With DFT-LDA, we obtain for HfVO4 (P4/mmm) a net spin moment of 0.17 μB/atom.
Calculations on Co6Cu (R-3m) (+2% biaxial strain in the (0001) plane) with DFT-LDA yield a net spin moment of 1.32 μB/atom.
With DFT (PBE), we obtain for NaLiTiCoO4 (Cm) (+3% shear strain between [001] and [010]) (remark: doubtful) a net spin moment of 0.38 μB/atom.
When HfMnP (orthorhombic TiNiSi-type, Pnma) is measured, the saturation moment per atom is 0.6667 μB (2 K, magnetometry). With AM05, we obtain for HfMnP (P4/nmm) a net spin moment of 0.59 μB/atom.
With PBE+D3(BJ), we obtain for InVS2Se2 (Cm) (+2.25% uniaxial strain along [001], other dimensions held) a net spin moment of 0.33 μB/atom.
With DFT (PBE), we obtain for Fe3CoPdAu (Amm2) a net spin moment of 1.72 μB/atom.
With PBE+D3(BJ), we obtain for HfZrV2S8 (P2/m) (+4.5% shear, axes [010] and [100]) a net spin moment of 0.17 μB/atom.
Calculations on Ca2TiCrO6 (I4/mmm) with r2SCAN meta-GGA yield a net spin moment of 0.00 μB/atom.
Calculations on AlBiFe2O6 (R3) (constrained to the TiBiFe2O6 lattice) with r2SCAN meta-GGA yield a net spin moment of 0.00 μB/atom.
Calculations on GdPdGa (Pbcm) with PBE+U yield a net spin moment of 2.45 μB/atom.
With DFT (PBE), we obtain for LiPbTiH6 (F-43m) a net spin moment of 0.06 μB/atom.
Calculations on PbCrO3 (Pm-3m) with DFT (PBE) (remark: not the ground state) yield a net spin moment of 0.40 μB/atom.